At the DFT (r2SCAN) level, Co2CsS2 (I4/mmm, No. 139) shows a formation energy per atom of -0.7 eV per atom.
According to DFT (r2SCAN), SrRaB2O5 (P4/nbm, No. 125) has an epitaxial strain on Ge(001) (best simple symmetry-preserving lattice match) of 1.4 %.
At the DFT (r2SCAN) level, SrZnC2O6 (P-4n2, No. 118) shows a D_calc of 3.39 g/cm3 and an E_coh of 5.52 eV per atom.
At the DFT (r2SCAN) level, Co2CsSe2 (I4/mmm, No. 139) shows an average volume per atom of 23 Å³ per atom.
At the evGW0 from PBE level, MgBaGeO4 (I-4, No. 82) shows a minimum direct band gap (evGW0) of 6.86 eV.
At the DFT (r2SCAN) level, Hf2BP (P63/mmc, No. 194) shows a magnetization M of 0.0 Bohr magnetons per atom.
Measurements on NaFeO2 (phase not stated) find a density of 4.05 g/cm³. According to DFT (r2SCAN), sodium ferrite (I-42d, No. 122) has a D_calc of 3.46 g/cm3, a decomposition energy (negative if stable) of 12 meV atom⁻¹ and an E_coh of 4.64 eV per atom.
According to DFT (r2SCAN), Ni3Mn2Ge (P4/mmm, No. 123) has a D_calc of 8.12 g/cm3, an E_coh of 4.32 eV per atom and a D(E_F) of 0.45 per eV per atom.
At the r2SCAN+U level, CsFeF4 (P4/mmm) shows a D_calc of 4.31 g/cm3 and a decomposition energy (negative if stable) of -22 meV atom⁻¹.
Experimentally, TiCo2Si (Fm-3m) has a formation enthalpy of -245 kJ/mol (give or take 0.018, at 298 K, by direct synthesis calorimetry). According to DFT (r2SCAN), TiCo2Si (Fm-3m, No. 225) has a formation energy per atom of -0.7 eV per atom.
Measurements on Co2TiGe (Fm-3m) find a net moment of 0.497 μB/atom (roughly, at 2 K, by SQUID magnetometry, on a polycrystal). According to DFT (r2SCAN), Co2TiGe (Fm-3m) has a highest magnetic moment on any atom of 1.20 μB, a μ_0M of 0.48 T, an unsigned degree of spin polarisation at E_F of 100 % and a FM stabilisation energy against the most favourable competing order of 140 meV per magnetic atom.
As measured, YZnAsO (P4/nmm) has a band gap of 1.9 eV (optical). According to hybrid DFT (HSE06), YZnAsO (P63mc) has a calculated E_g^dir of 1.96 eV.
According to DFT (r2SCAN), Heusler MnCo2Si has a strain ε of the best symmetry-retaining coincidence lattice with Si(111) of 2.5 %, a minimal coincident interface area (MCIA) with Si(111) at 2% tolerance of 167 Å², an epitaxial strain on Si(111) (best simple symmetry-preserving lattice match) of 2.5 % and a misfit strain for the best simple lattice match to Si(111) of 2.5 %.
At the r2SCAN+U+rVV10 level, dicesium manganese tetrachloride (I4/mmm, No. 139) shows an average volume per atom of 31 Å³ per atom.
According to r2SCAN+U, VCrO3 (R-3, No. 148) has a D_calc of 5.05 g/cm3 and a decomposition energy (negative if stable) of 0 meV atom⁻¹.
At the DFT (r2SCAN) level, CuNi3O4 (P4/nmm) shows a strain ε of the best symmetry-retaining coincidence lattice with Fe(001) of 1.4 %, a minimal coincident interface area (MCIA) with Fe(001) at 2% tolerance of 8.00 Å², an epitaxial strain on Fe(001) (best simple symmetry-preserving lattice match) of 1.4 % and a misfit strain for the best simple lattice match to Fe(001) of 1.4 %.